DFT results

formula, symmetry, case, method, remark, result, measured
Ti2MnFe3, "P6_3/mmc, hexagonal", -, DFT-r2SCAN, -, net moment 1.16 μB per atom, -
TbS2, "P4/nmm, tetragonal", -, "r2SCAN+rVV10, from the optical spectrum", -, plasma energy of the free electrons 5.46 eV, -
Li4MgHg3, "Immm, orthorhombic", (017) surface, DFT-r2SCAN, -, work function 3.30 eV, -
La3SnN, "Pm-3m, cubic", -, linear response in r2SCAN, -, electron-phonon coupling λ in r2SCAN 0.60, -
LiMnHfSe4, "Imma, orthorhombic", -, DFT-HSE06, -, calculated least direct gap 0.77 eV, -
Sm2MnRhO6, "P2_1/c, monoclinic", -, DFT-HSE06, 4f levels left out, calculated band gap 2.07 eV, -
MgCdZn2Te4, I-42m, (001) surface, DFT-r2SCAN, -, surface energy 0.37 J/m², -
Nb3Se4, "P6_3/m, hexagonal", -, r2SCAN+D4, -, shear modulus 46 GPa; Young's modulus 117 GPa, -
orthorhombic antiperovskite Ba3SiO, -, -, AMSET (on r2SCAN's bands), -, mobility of electrons in the photodiode 53.2 cm²/(V s); mobility of holes in the photodiode 25.4 cm²/(V s), -
Ba2GaSn3, "P3m1, trigonal", -, DFT-r2SCAN, -, net moment 0.00 μB per atom, -
Cs2HgTe2, "I4/mmm, tetragonal", -, r2SCAN+rVV10, -, net moment 0.00 μB per atom, -
Sc5Bi2, "Pnma, orthorhombic", -, DFT-PBEsol, the magnetic order is undecided, net moment 0.00 μB per atom, -
Lu6WO12, "R-3, rhombohedral", -, r2SCAN+rVV10, -, static permittivity 23.3, -
CrTa2O6, "P4_2/mnm, tetragonal", -, DFT-r2SCAN, -, density 8.44 g/cm³; energy above competing phases 16 meV/atom; cohesive energy 6.90 eV/atom, -
Ba2YInTe5, "Cmc2_1, orthorhombic", -, DFT-HSE06, -, calculated band gap 1.40 eV, "band gap = 1.36 eV (powder, diffuse reflectance)"
As2TeS2, "C2/m, monoclinic", -, r2SCAN+rVV10, -, energy of formation -0.09 eV per atom, -